[GGA-PBEsol] body-centered cubic vanadium, -2% biaxial strain in the (111) plane: volume = 13 Å³/atom; vs measured: unstrained V (Im-3m): volume = 13.82 Å³/atom (diffraction)
[MACE-MPA-0 (machine-learned potential)] ZrMoSi₄C₆ [Pmm2, no. 25]: volume = 12 Å³/atom
[PET-OMat-S (machine-learned potential)] Co₅Cu₂Al₇ [Cmmm, no. 65]: volume = 12 Å³/atom
[r²SCAN] Zr₆CrAs₂ [P6̄2m, no. 189], at 20 GPa: volume = 17 Å³/atom
[MACE-MPA-0 (machine-learned potential)] Cd₄Se₃Te [Cm, no. 8], -1.2% biaxial strain in the (100) plane: volume = 31 Å³/atom
[PET-OMAD-S (machine-learned potential)] AgIn₅ [P4/mmm, no. 123]: volume = 24 Å³/atom
[GGA-PBEsol] Cr₄CP₃ [C2, no. 5], at 8 GPa: volume = 10 Å³/atom
[PET-OMat-S (machine-learned potential)] TiNbGaC [P6̄m2, no. 187]: volume = 14 Å³/atom